Computed values

## ZnCdMgO₃ (#8), Ni replacing Zn (Ni_Zn), substituted fraction x = 1/6
LDA results
remark: doubtful: it includes the strain energy of another functional's geometry
substitution energy E_sub: 2.54 eV

## ordered Mg₀.₅Hg₀.₅F₂ (#65), biaxially strained by -0.8% in the (100) plane (tetragonal {110})
PBE0@PBE results
calculated widest DOS gap near the Fermi level E_F: 4.936 eV
calculated HOMO-LUMO energy gap ΔE_HL: 4.936 eV

## ordered Ta₀.₅Nb₀.₅As₀.₅P₀.₅(010) surface (#44), 3.4-Å-thick slab
PBE results
electron affinity (EA): 4.74 eV

## ordered Ga₀.₆Al₀.₂In₀.₂As₀.₂Sb₀.₈ (#8)
PBEsol results
energy of mixing ΔE_mix (reference states: Ga₃Al₂AsSb₄ and Ga₃In₂AsSb₄, both in space group Cm): -0.233 meV atom⁻¹

## beta-TaNO(001) surface (#14), 10.3-Å-thick slab
PBE results
avg. NN distance r_NN: 1.979 angstrom
distance between the top and bottom atomic planes of the slab: 9.939 angstrom
shortest nearest-neighbor distance: 1.920 angstrom

## AgPtRu₂ (#156)
MACE-MPA-0 (machine-learned potential) results
c44: 46.22 GPa
Poisson's ratio ν_H in the Hill approximation: 0.322

## rutile VO₂(100) surface, 9.1-Å-thick slab
LDA results
net spin moment: 0.33 μ_B/atom

## InN, (11-20) thin film, roughly 7 angstroms thick
PBE0@PBE results
electron affinity (EA): 4.66 eV

## InAl3O6 (R3), neutral In vacancy, 40-atom cell
r2SCAN results
total magnetization of the cell: 3 Bohr magnetons
largest local magnetic moment (spin contribution): 0.603 Bohr magnetons

## ordered In₀.₈Ga₀.₂As(11-20) surface (#160), 6.4-Å-thick slab
PBEsol results
avg. NN distance r_NN: 2.575 angstrom
distance between the top and bottom atomic planes of the slab: 4.849 angstrom
shortest nearest-neighbor distance: 2.425 angstrom

## GaPO₄(100) surface (#82), 7.4-Å-thick slab
HSE06 results
calculated band gap: 5.02 eV
observed: bulk GaPO4 (P3121): band gap 7.1 eV

## ZnHg₂SeTe₂(100) surface (#119), 6.7-Å-thick slab
PBE results
surface energy σ: 0.17 J m-2